Computed values

MS2 gives rhombohedral Sb (R-3m, rhombohedral) (-0.5% uniaxial strain parallel to [11-20]) a volume of 29.3 Å³/atom. As measured, unstrained Sb (R-3m) has a volume of 29.96 Å³/atom (4 K, diffraction). LDA gives MgGeO3 ilmenite (-0.75% uniaxial strain parallel to [11-20]) a volume of 9.5 Å³/atom. Measurements on unstrained MgGeO3 (R-3) find a volume of 9.67 Å³/atom (diffraction). PET-OMat-S (machine-learned potential) predicts that Br1 Li4 N1 (P-43m, cubic) has a volume of 20.7 Å³/atom. MACE-MPA-0+D3(BJ) (machine-learned potential) predicts that O6 Pb1 Sr1 Ti2 (Fm-3m, cubic) has a volume of 12.2 Å³/atom. PET-MAD-S 1.6 (machine-learned potential) gives Ta4WVC6 (P3m1) a volume of 10.6 Å³/atom. GGA-PBEsol predicts that Ba3 Sn2 Te7 (I4/mmm, tetragonal) has a volume of 36.2 Å³/atom. LDA predicts that Cr (Im-3m, cubic) has a volume of 10.9 Å³/atom. Experimentally, it has a volume of 11.99 Å³/atom (diffraction). GGA-PBEsol predicts that Pb1 Si1 (Pm-3m, cubic) has a volume of 22.8 Å³/atom. PET-OMat-S (machine-learned potential) gives Cl1 Li4 N1 (R-3m, rhombohedral) a volume of 12.7 Å³/atom. GGA-PBE gives Ge1 Ni1 Y1 (Pnma, orthorhombic) a volume of 17.8 Å³/atom. PET-OMAD-S (machine-learned potential) predicts that hexagonal close-packed Re (-0.75% equibiaxial strain in (0001)) has a volume of 14.4 Å³/atom. In experiments on unstrained Re (P63/mmc), the volume is 14.71 Å³/atom (diffraction). GGA-PBE predicts that P1 Se3 Sr1 (P21/c, monoclinic) (-1.5% equibiaxial strain in (001)) has a volume of 27.4 Å³/atom. In the lab, unstrained P1 Se3 Sr1 (P21/c) shows a volume of 26.68 Å³/atom (diffraction). LDA gives Ba1 O6 Sn1 Zr2 (Pmm2, orthorhombic) a volume of 14.2 Å³/atom. PET-MAD-S 1.6 (machine-learned potential) predicts that Ge2 Sn1 (P3m1, trigonal) (-2.25% equibiaxial strain in (0001)) has a volume of 26.2 Å³/atom. rigid-ion Morse (force field) predicts that Ge1 O4 Si1 (Cmmm, orthorhombic) (+1% uniaxial strain parallel to [100]) has a volume of 8.9 Å³/atom. PET-MAD-S 1.6 (machine-learned potential) gives Nb1 O4 Ru1 (Cmmm, orthorhombic) (+1% equibiaxial strain in (010)) a volume of 11.3 Å³/atom.